| Crystal | Symmetry | Case | Theory | Remark | Result | experimental value |
|---|---|---|---|---|---|---|
| Zr2PtCu | P4/mmm | - | revPBE | - | density of states within about 0.2 eV of the Fermi energy 0.905 states/eV per atom; mean Fermi speed 3.727 10⁵ m/s | - |
| β-Ge3N4 | P63/m, #176 | +2% biaxial strain in the (0001) plane | DFT-PBE | - | lattice constant a 8.292 Å; unit cell dimension c 3.090 Å; density 4.944 g/cm3; mean nearest-neighbor separation 1.867 Å; min. N–1NN distance 1.865 Å; first-shell N bond distance (max.) 1.891 Å | unstrained Ge3N4 (P63/m): a = 8.038, c = 3.074 Å (powder); unstrained Ge3N4 (phase not stated): density = 5.25 g/cm³ (300 K) |
| S2WZr | Pmm2, #25 | -3% uniaxial strain along [010], other dimensions held | GFN1-xTB (tight binding) | doubtful: it relaxed to a cell whose proportions differ from the given one's by over 8% | density of states within about 0.2 eV of the Fermi energy 0.829 states/eV per atom; mean Fermi speed 2.179 10⁵ m/s; E_strain 10.06 meV atom⁻¹; σ_uniaxial (tensile > 0) -5.895 GPa | - |
| NbO8TaY2 | C222, #21 | -1.2% uniaxial strain along [001] | DFT-PBE | doubtful | orientationally averaged effective hole mass (harmonic average) 2.959 m0 | - |
| AsBaNiO6Sr | F-43m, #216 | +1% uniaxial strain along [001] | DFT-PBEsol | - | average volume per atom 11.6 A^3/atom | - |
| Mo2S3Se | - | sheet, -1.5% uniaxial strain along a shortest lattice vector | HSE06@PBE | doubtful | IP 5.68 eV | - |
| Ga7P6As | Cm | - | r²SCAN+D3(BJ)-ATM | doubtful | electron effective mass 0.30 m0 | - |
| fcc Co | - | - | AM05 | - | density of states within about 0.2 eV of the Fermi energy 1.113 states/eV per atom; mean Fermi speed 3.878 10⁵ m/s; spin polarization P close to the Fermi level -72.88 %; maximum atom-resolved spin moment 1.700 Bohr magnetons | Co (cubic close-packed (fcc), nanocrystalline, Fm-3m): ordered moment = 1.8 μB (film, 21.6 nm, for Co, 300 K, SQUID magnetometry) |
| ordered W0.5Mo0.5O2 | P-6m2, #187 | - | PBE+D3(BJ) | - | electron effective mass 0.65 m0 | - |
| Ga7InN8 | Cmmm | on the lattice of Sc7InN8 | DFT (r2SCAN) | - | mean nearest-neighbor separation 2.149 Å; mean Ga-site bond distance (CN = 6) 2.250 Å | - |
| AlB2-type B2W | - | - | DFT-PBEsol | - | lowest zone-center optical phonon frequency (negative if imaginary) 216.4 cm-1 | - |
| antifluorite K2Se | Fm-3m | +3% biaxial strain in the (001) plane, other dimensions held | DFT (r2SCAN) | - | E_strain 7.977 meV atom⁻¹; mean in-plane normal stress in the tension-positive convention 1.115 GPa | - |